Calculated properties

Within DFT-HSE06, Fe3MoSi2 (#123) (+1.6% uniaxial strain along [001], other dimensions held) is found to have a calculated E_gap of 0.00 eV.
Sc2SeTe (#166) was studied in r2SCAN-L, where its DOS within ~0.2 eV of E_F equals 0.595 states/eV per atom, its ⟨v_F⟩ equals 3.066 10⁵ m/s and its total energy with respect to the P63/mmc structure equals 55.85 meV/atom.
PtTiZn (#164) was studied in MACE-MPA-0 (machine-learned potential), where its V/N equals 15.5 Å³/atom.
Within HSEsol, CdS2SeZn2 (#119) (at 1 GPa) is found to have a calculated E_gap of 2.33 eV.
monoclinic BaCO3 (#11) was studied in DFT-r2SCAN, where its V/N equals 15.7 Å³/atom. Measurements on BaCO3 (Pnma) find a volume of 15.23 Å³/atom (298 K, diffraction).
Within r2SCAN+rVV10, HgPbS2 (#8) is found to have a calculated E_gap of 1.19 eV.
Within DFT-r2SCAN, Rh3Sc (#221) (on the lattice of TaRh3) (remark: without LO-TO splitting) is found to have a highest optical phonon frequency at Γ of 253 cm^-1.
Cd2Zn (#225) was studied in DFT-r2SCAN, where its Drude ħω_p (rms average over x, y and z) equals 8.730 eV and its (ρλ)_avg over directions equals 8.993 10⁻¹⁶ Ω m².
Within SevenNet-0+D3(BJ) (machine-learned potential), AgBiCl6Cs2 double perovskite (#225) (remark: without LO-TO splitting) is found to have a highest optical phonon frequency at Γ of 271 cm^-1. Measurements on AgBiCl6Cs2 (Fm-3m) find a highest zone-centre phonon of 280 cm⁻¹ (single crystal, Raman spectroscopy at 532 nm).
Within DFT-HSE06, CrNaS4Ti (#8) (at 5 GPa) is found to have a maximum local spin moment of 2.870 μ_B.
Within HISS, AuPdTi4 (#65) is found to have a lowest q = 0 optical phonon frequency ν_opt (minus sign if imaginary) of -52.50 cm^-1.
AuI4Rb5 (#139) (on the lattice of Cs5AuI4) was studied in DFT-PBEsol (remark: without LO-TO splitting), where its highest optical phonon frequency at Γ equals 75 cm^-1.